Simulation summary

BEEF-vdW predicts that Mg₄PtPdGe₂ (space group P6̄m2) has a density of states within about 0.2 eV of the Fermi level of 0.248 states/eV per atom.

PBEsol gives NaGaSnO₄ (space group I4̄) an electron effective mass of 0.39 m_e.

r2SCAN gives SrCaYAgSe₄ (space group P2/m) a hole mass (harmonic mean over directions) of 0.591 m_e, a highest zone-centre vibration of the computed cell of 229.2 cm⁻¹ and an energy of mixing from Ca2YAgSe4 and Sr2YAgSe4 in the P2/m structure of -11.48 meV/atom.

r2SCAN predicts that RhAsSe (space group P2₁3) (P = 20 GPa) has a static dielectric constant of 20.6.

MS1 gives Ti₆AgAl (space group P6̄m2) (remark: doubtful: the average over energy may be far from the value at the Fermi level itself, and can even change the other way) a density of states within about 0.2 eV of the Fermi level of 1.422 states/eV per atom.

HSE12s gives beta-Sn (space group I4₁/amd) (uniaxially strained by -3.6% along [100]) a lowest optical phonon at the zone centre (negative if imaginary) of 48.27 cm⁻¹.

r2SCAN gives RbKNaRhH₆ (space group P3m1) a formation energy of -0.41 eV/atom.

LDA gives MoSbBi (space group I4/mmm) ((001)-plane biaxial strain: +0.5%) a density of states within about 0.2 eV of the Fermi level of 0.571 states/eV per atom.

r2SCAN gives Cs₂SrF₄ (space group I4/mmm) ((001)-plane biaxial strain: -1%) a lattice constant a of 4.687 Å, a lattice constant c of 15.03 Å, a density of 4.319 g/cm³, a mean distance to the nearest neighbour of 2.512 Å, a shortest distance from Cs to its first shell of neighbours of 2.870 Å and a longest distance from Cs to its first shell of neighbours of 2.870 Å.

r2SCAN+SOC gives Cd₂Zn₄SeS₅ (space group P1) a computed smallest direct gap of 1.984 eV.

EAM (force field) gives Ni₃PdAg (space group C2/c) (remark: without LO-TO splitting) a highest zone-center phonon of 250 cm-1.

HSE06 gives Cd₂Be₂S₃Se (space group R3m) (uniaxially strained by -1.5% along [11̄00], zero transverse strain) a computed band gap of 2.59 eV.

GAM predicts that SC16 GaAs (space group Pa3̄) has a lowest optical phonon at the zone centre (negative if imaginary) of 67.35 cm⁻¹.

HSE06 gives Mg₂SeTe (space group I4̄2d) (P = 1.5 GPa) a computed band gap of 3.37 eV.

PBEsol+SOC predicts that AuCu (space group Pm3̄m) has a formation energy of -0.06 eV/atom. As measured, AuCu (phase not stated) has a formation enthalpy of -4.46 kcal/mol (298.15 K).

LDA gives Ag₂CdSiSe₄ (space group I4̄2m) (uniaxially strained by +1% along [001]) (remark: without LO-TO splitting) a highest zone-center phonon of 414 cm-1.

PBEsol gives InAl₃P₃Sb (space group P3m1) (remark: without LO-TO splitting) a highest zone-center phonon of 443 cm-1.

PBEsol+U predicts that CaCdZnS₃ (space group Cm) (remark: doubtful) has a hole mass (harmonic mean over directions) of 0.634 m_e.

PBEsol+DMFT gives Ta₂WMoC₂ (space group Pm) a largest lasting moment of a d shell in the paramagnet of 0.076 μB, a largest instantaneous moment of a d shell of 1.747 μB and a mass enhancement of the quasiparticles of 1.036.

SOGGA gives RuCuP (space group F4̄3m) (fixed RuPdP cell) a density of states within about 0.2 eV of the Fermi level of 0.512 states/eV per atom and a mean Fermi velocity of 5.957 10⁵ m/s.

rVV10 predicts that YMnSi (space group P4/nmm) (fixed LaMnSi cell) has a density of states within about 0.2 eV of the Fermi level of 0.664 states/eV per atom, a spin polarisation near the Fermi level of -53.51 % and a largest spin moment on one atom of 2.026 μB.

PBEsol gives SrSn2 (space group I41/amd) a lowest optical phonon at the zone centre (negative if imaginary) of 24.19 cm⁻¹.

r2SCAN gives KAcPb2Se4 (space group I4/mmm) a formation energy of -1.36 eV/atom.

PBEsol predicts that Pt₃Au₂ (space group R3̄m) (remark: without LO-TO splitting) has a highest zone-center phonon of 175 cm-1.

PET-OMAD-S (machine-learned potential) gives Zr₃PdPt₂Zn₃In₃ (space group Imm2) a shear modulus (Hill average) of 27.23 GPa, a Young's modulus (Hill average) of 76.30 GPa, a highest zone-centre vibration of the computed cell of 205.1 cm⁻¹, an energy of mixing from ZrPtZnIn and ZrPdZnIn in the F-43m structure of -2.356 meV/atom, a Poisson's ratio (Hill average) of 0.401 and a longitudinal speed of sound in a polycrystal of 3.984 km/s.

rVV10 predicts that TiPtTe4 (space group P-3m1) has a formation energy of -0.48 eV/atom.

r2SCAN+SOC predicts that HfS (space group I4₁md) ((001)-plane biaxial strain: -3%) has an energy relative to the unstrained cell of 33.46 meV/atom and a mean in-plane stress, positive in tension of -10.86 GPa.

HSEsol+SOC gives LiCu₃TiTe₄ (space group P4̄3m) (+4.5% biaxial (111) strain at constant perpendicular cell length) a computed band gap of 1.70 eV. As measured, unstrained LiCu3TiTe4 (P-43m) has a band gap of 1.34 eV (powder, diffuse reflectance).

PBEsol+U+SOC gives CePdGa₆ (space group P4/mmm) (remark: doubtful) a density of states within about 0.2 eV of the Fermi level of 1.151 states/eV per atom.

r2SCAN+rVV10 predicts that MnPtSe4 (space group P-1) has a magnetic moment of 0.00 μB/atom.

r2SCAN gives ScAgGa (space group Imm2) a lattice constant a of 4.447 Å, a lattice constant b of 6.492 Å, a lattice constant c of 7.684 Å, a density of 6.663 g/cm³ and a mean distance to the nearest neighbour of 2.704 Å.

HISS predicts that TaNi3 (space group Fmmm) has a computed band gap of 0.00 eV.